Calculated properties

## Ag2HgSiTe4 in I-42m
SCAN results
calculated band-gap energy: 0.00 eV

## ScCu2InO4 in P-3m1, +2% biaxial strain in the (0001) plane
HSE results
calculated band-gap energy: 2.09 eV

## trigonal In3GaSe3S in #156
LDA results
calculated band-gap energy: 0.33 eV

## RuNi3Sn4 in R3
r²SCAN results
calculated band-gap energy: 0.00 eV

## hexagonal WMoN2Br2 in #187, on the lattice of WMoN2Cl2
PBE+D3(BJ) results
calculated band-gap energy: 0.00 eV

## MgZnF4 in Cmmm, -2.25% biaxial strain in the (001) plane, other dimensions held
GGA-PBEsol results
calculated band-gap energy: 5.07 eV

## Td-WTe2
HSEsol results
calculated band-gap energy: 0.00 eV
lab value: WTe2 (1T' monolayer, Pmn21): band gap = 0.06 eV (monolayer, film, doped, ARPES)

## cubic KBiTi2O6 in #225, on the lattice of KBiZr2O6
HSEsol results
calculated band-gap energy: 2.00 eV
lab value: unstrained K0.5Bi0.5TiO3 (alloy, P4mm): optical gap = 3.01 eV (ceramic, direct, (αhν)^2 plot, UV-visible Tauc plot)

## WMoZn12 in R-3m, -4.5% biaxial strain in the (0001) plane, other dimensions held
PW91 results
calculated band-gap energy: 0.00 eV

## rhombohedral RuH3 in #167
revPBE results
calculated band-gap energy: 0.00 eV

## RuFeCSe, free-standing 2D crystal, on the lattice of RuFeCTe
GGA-PBE results
calculated band-gap energy: 0.00 eV

## BiSb3Se3Te3, free-standing 2D crystal
HSE06@PBE results
calculated band-gap energy: 1.01 eV

## rhombohedral In2GaAlO6 in #146
HSE06@PBE results
calculated band-gap energy: 3.82 eV

## SnPb4SSe4 in I4mm, +1% uniaxial strain along [100]
PBE0 results
calculated band-gap energy: 0.88 eV

## ordered Hf0.5Zr0.5Se2, free-standing 2D crystal, +1% uniaxial strain along a shortest lattice vector
HSE results
calculated band-gap energy: 1.00 eV

## monoclinic Ti3Cr3S in #8, +2.4% biaxial strain in the (010) plane
LDA results
calculated band-gap energy: 0.00 eV